formula; symmetry; case; measured; functional; calculated band gap [eV]
orthorhombic ordered Hf0.5Zr0.5O2; Pmmn; (001) in-plane biaxial strain of +1.5%; -; GGA-PBEsol; 3.86
tetragonal Ga2AlP3; I-4m2; (001) in-plane biaxial strain of +0.75%; -; GGA-PBE; 1.65
monoclinic Ti4AlSiC2; Pm; at 15 GPa; -; r²SCAN; 0.00
MoSSe; P-6m2; +1.5% biaxial strain in the (0001) plane; MoSSe (P3m1): band gap 1.96 eV (film, 1 layer, 13 K, scanning tunnelling spectroscopy); B3LYP; 1.24
hexagonal WMoS2Se2; P-6m2; -; WMoS2Se2 (alloy, P63/mmc): optical gap 1.74 eV (nanostructure, UV-Vis absorbance); r²SCAN; 0.61
19H-SiC; P3m1; +4.5% uniaxial strain along [0001], other dimensions held; unstrained SiC (hexagonal, P63mc): band gap 2.86 eV (single crystal, 300 K, indirect, optical absorption); HSE06@PBE; 2.73
3R-CuInO2; -; (0001) in-plane biaxial strain of +2.25%; -; LDA; 0.20
trigonal MgZn2Te3; P3m1; at 2 GPa; -; PW91; 1.40
Cd2Bi2S4IBr; Cm; +3.6% biaxial strain in the (001) plane, other dimensions held; -; PBEsol+D3(BJ); 1.47
BiSbSe3; -; nanosheet; -; GGA-PBEsol; 0.58
orthorhombic GeSi2O6; C222; +1% axial strain in the [001] direction; -; PBE0; 7.38
monoclinic BaCaMg4As4; P2/m; (001) in-plane biaxial strain of -1.6%; -; GGA-PBEsol; 0.91
hexagonal NbSi2; -; (0001) in-plane biaxial strain of -3.6%; unstrained NbSi2 (P6222): band gap 0 eV (a metal, no gap); rSCAN; 0.00
tetragonal ScZnAlC2; P-4m2; -; -; GLLB-SC; 1.76
zinc-blende GaAs; F-43m; -1% biaxial strain in the (001) plane; unstrained GaAs (zincblende, F-43m): band gap 1.41 eV (300 K, variable-angle spectroscopic ellipsometry); r2SCAN0; 1.87
tetragonal IrCuAl2; P4mm; -; -; r²SCAN; 0.00